Calculated properties

PtB2 (R-3m)
functional: r2SCAN meta-GGA
formation energy: 0.32 eV per atom

BaGaHPb (P3m1)
functional: r²SCAN+rVV10
magnetic moment: 0.00 μB per atom

Cs2I4Pd (P4/mmm)
functional: r²SCAN+rVV10 with independent particles and HSE06's gap, at 589 nm
birefringence at 589 nm, if that lies below the direct gap: 0.419
refractive index at 589 nm, if that lies below the direct gap: 2.04

NaO6TeU (C2/m)
functional: r2SCAN meta-GGA
volume: 17.9 Å³ per atom

Sr2Cu2I (P-6m2)
functional: r2SCAN meta-GGA
volume: 29.2 Å³ per atom

Cs3HTe (Pm-3m)
functional: r2SCAN meta-GGA
volume: 41.1 Å³ per atom

alpha-germanium monoselenide (Pnma)
functional: HSE06 hybrid DFT
calculated least direct gap: 1.41 eV
experiment: smallest direct gap 1.15 eV (single crystal, room-temperature absorption)

BGa3O6 (Pna21)
functional: r2SCAN meta-GGA
volume: 9.5 Å³ per atom

Mg3PbSe4 (Pm-3m)
functional: r²SCAN+rVV10
magnetic moment: 0.00 μB per atom

rubidium triborate (RbB3O5) (P41)
functional: r2SCAN meta-GGA
magnetic moment: 0.00 μB per atom

AgAuSe (Fmmm)
functional: HSE06 hybrid DFT
formation energy: -0.16 eV per atom

GeSSe3SnSr (Ama2)
functional: r2SCAN meta-GGA
formation energy: -0.98 eV per atom

FeSe2Tl (I-42d)
functional: r2SCAN meta-GGA
magnetic moment: 0.00 μB per atom

InNb6S8 (P-3)
functional: r²SCAN+rVV10
volume: 18.1 Å³ per atom

Cd2S4Si (I-42m)
functional: DD-r²SCANH with spin-orbit coupling
calculated band gap: 3.98 eV

O4Rb3Ta (Cmc21)
functional: HSE06 hybrid DFT
calculated least direct gap: 4.97 eV